Calculated properties

Zr2SiSb3 (#115) was studied in r²SCAN-L, where its volume equals 22.3 Å^3/atom.
rock salt TaC was studied in OFR2, where its volume equals 11.1 Å^3/atom. As measured, it has a volume of 11.04 Å³/atom (diffraction).
Sc3BiSeTe5 (#8) (+1% (100) biaxial strain) was studied in r²SCAN+rVV10, where its volume equals 30.7 Å^3/atom.
Within MACE-MPA-0 (machine-learned potential), Sr4TiSnO8 (#12) is found to have a volume of 14.6 Å^3/atom.
Within optPBE-vdW, rhombohedral NiF3 (#167) is found to have a volume of 10.9 Å^3/atom.
PbSn3Se2S2 (#65) was studied in r2SCAN, where its volume equals 26.5 Å^3/atom.
HgGa4P4Se (R3m) (-0.75% biaxial strain in the (0001) plane) was studied in r²SCAN+D3(BJ), where its volume equals 21.1 Å^3/atom.
Within PBEsol, Cu2NiZrO4 (P2/m) is found to have a volume of 12.0 Å^3/atom.
Zr3S4Se2 (C2/m) was studied in rev-vdW-DF2, where its volume equals 23.7 Å^3/atom.
Mg2AuGaSe4 (I-42m) (at 4 GPa) was studied in r2SCAN, where its volume equals 23.8 Å^3/atom.
CoNiGeSi3 (#160) was studied in SevenNet-l3i5 (machine-learned potential), where its volume equals 13.5 Å^3/atom.
Within r2SCAN, Ca3AlO (Pm-3m) is found to have a volume of 22.4 Å^3/atom.
Ba2CoIn (#160) was studied in PET-OMat-S (machine-learned potential), where its volume equals 41.2 Å^3/atom.
Within r²SCAN+D3(BJ), Zr2PbGeS6Se2 (#8) (at p = 1.5 GPa) is found to have a volume of 22.5 Å^3/atom.
Within PBEsol, LaPtSn (#187) (-2.4% (11-20) biaxial strain) is found to have a volume of 23.5 Å^3/atom. Experimentally, unstrained LaPtSn (Pnma) has a volume of 23.63 Å³/atom (diffraction).
Al3NPAs (Imm2) (-1% biaxial strain in the (001) plane) was studied in revTPSS, where its volume equals 17.0 Å^3/atom.
Ga3AlN2P2 (#8) (-0.75% [010] uniaxial strain) was studied in HSE06, where its volume equals 15.2 Å^3/atom.
KNa2AuSe2 (#58) was studied in r2SCAN, where its volume equals 26.8 Å^3/atom.
SrPdF6 (#225) was studied in r²SCAN+SOC, where its volume equals 19.9 Å^3/atom.
Mg2Zn3S3Te2 (#160) (+2% [1-100] uniaxial strain) was studied in HSE06, where its volume equals 24.8 Å^3/atom.
Within PBEsol, ZnGdPtGe2 (#119) is found to have a volume of 17.8 Å^3/atom.
Rb2CaThO4 (P2/m) was studied in PET-OMat-S (machine-learned potential), where its volume equals 18.9 Å^3/atom.
Within LDA, L12 ZrAl3 (at p = 6 GPa) is found to have a volume of 15.8 Å^3/atom. Experiment gives ZrAl3 (I4/mmm) at ambient pressure a volume of 17.34 Å³/atom (diffraction).
Within PET-OMAD-S+D3(BJ) (machine-learned potential), CuAu3I4 (#215) is found to have a volume of 29.7 Å^3/atom.